DFT results

compound; symmetry; expt.; theory; mean atomic volume [Å^3/atom]
magnesium tin zinc selenide MgSn2ZnSe4; P-42m, no. 111; -; HSE; 30.9
AlBNP; Pmm2, no. 25; -; LDA; 10.8
AgZnAsO4; I-4; -; MACE-MPA-0 (machine-learned potential); 15.7
Nb2Os; P-3m1; -; SevenNet-l3i5 (machine-learned potential); 16.9
HfFeIrIn; F-43m; -; r2SCAN+rVV10; 15.8
Nb6CuAg3; Amm2; -; r2SCAN+D3(BJ)-ATM; 17.0
yttrium gold sulfide YAuS2; P2/m, no. 10; -; r²SCAN; 23.4
chalcopyrite InAgSe2; -; volume = 27.27 Å³/atom (diffraction); GAM; 30.9
BeZnSn2N4; I-4; -; GGA-PBEsol; 12.1
chalcopyrite Ga2PAs; -; -; SCAN; 21.6
Ta2SiC; R-3m; -; r²SCAN; 14.0
hafnium niobium nitride HfNb3N4; Pmm2, no. 25; -; r²SCAN; 10.9
Hf-Ni-Al compound HfNi6Al; P4/mmm, no. 123; -; GGA-PBEsol; 11.7
La-Cu compound LaCu; Cmcm, no. 63; -; HSE; 25.6
Sc-Ir-Co compound Sc2IrCo; Fm-3m, no. 225; -; LDA; 15.0
Ca-Mg-La compound CaMg3La2; P4/mmm, no. 123; -; r²SCAN; 31.6